Computed values

TM run on Mo3Pd in Pm-3n, no. 223, cell parameters taken from Nb3Pd finished: density of states within about 0.2 eV of the Fermi level = 1.189 states/eV per atom
PBEsol run on Ni3Fe in I4/mmm, on the lattice of Ni3Sn finished: theoretical band gap = 0.0 eV
vdW-DF-cx run on Pd3PtCu4 in P4/mmm, no. 123, ordered P4/mmm structure with 33% unlike-atom pairs finished: density of states within about 0.4 eV of the Fermi level = 1.111 states/eV per atom
HSE06 run on Fe7Sn7F34 in C2/m, no. 12 (remark: not the ground state) finished: magnetic moment = 0.7 μB per atom
HSE06 run on TiMoSnS6 in R3, no. 146 (remark: doubtful: it includes the strain energy of another functional's geometry) finished: formation energy = -0.7 eV per atom
PBEsol run on ScInSi2O7 in Imma, no. 74, (001) biaxial strain, ε = -2% finished: energy relative to the unstrained cell = 13.44 meV/atom, mean in-plane stress, positive in tension = -11.38 GPa
WC run on Pb3ZrTi2O9 in Cmmm, no. 65, under 6 GPa finished: theoretical band gap = 2.0 eV
PBEsol run on La4Zn3 in R-3 finished: density = 6.889 g/cm³, mean distance to the nearest neighbour = 3.166 Å, lattice constant a = 13.98 Å, lattice constant c = 6.424 Å, mean distance from the Zn site to its 10 nearest neighbours = 3.280 Å
LDA run on Co2MnGa in P4/mmm, no. 123, P4/mmm configuration 1 prior to optimization finished: magnetic moment = 1.0 μB per atom; vs lab value: Co2MnGa (cubic Heusler, Fm-3m): saturation moment per atom 1.01 μB
TPSS run on AuZn5 in F-43m, no. 216 (remark: doubtful: it includes the strain energy of another functional's geometry) finished: formation energy = 0.0 eV per atom
r²SCAN run on Mg2GaAl2 in P2/m, no. 10 finished: density of states within about 0.2 eV of the Fermi level = 0.343 states/eV per atom
HSE06 run on Pb3ZrTiRuO9 in Amm2, no. 38, +2.4% biaxial strain parallel to (100), zero out-of-plane strain finished: theoretical band gap = 0.0 eV
WC run on Cs2NaMnH6 in P-3m1, no. 164, ferromagnetic alignment finished: volume = 19 Å³ per atom
PBEsol run on Sc2In2N3F3 in C2, no. 5 finished: volume = 13 Å³ per atom
rVV10 run on C8H14O6S2 in P-1, no. 2 finished: volume = 9 Å³ per atom; vs lab value: volume 9.25 Å³/atom (120 K, diffraction)
HSE06 run on Nb3SnGe5 in C2, no. 5 finished: volume = 17 Å³ per atom
GLLB-SC run on anticotunnite dilithium oxide finished: hole mass (harmonic mean over directions) = 1.612 m_e
r²SCAN+rVV10 run on CuGe4Se3Te2 in I4mm, no. 107, under 1 GPa finished: density of states within about 0.2 eV of the Fermi level = 0.373 states/eV per atom
r²SCAN+rVV10 run on HfZrSe2Te2 in P-3m1, no. 164 finished: density of states within about 0.4 eV of the Fermi level = 0.169 states/eV per atom
mBJ run on filled beta-cristobalite-type CsTaN2 in Fd-3m finished: electron effective mass = 0.44 electron masses
TASK run on TiVCr2N4 in Pmmm, no. 47 finished: density of states within about 0.2 eV of the Fermi level = 0.466 states/eV per atom, spin polarisation near the Fermi level = 58.15 %, largest spin moment on one atom = 3.127 μB
LDA run on HfSnO4 in P-4m2, no. 115 finished: theoretical smallest direct gap = 2.026 eV
MACE-MPA-0 (machine-learned potential) run on YbGa2P2 in P-3m1 finished: volume = 20 Å³ per atom
LDA run on Pt2AgCu4 in R3m, no. 160 finished: density of states within about 0.2 eV of the Fermi level = 0.339 states/eV per atom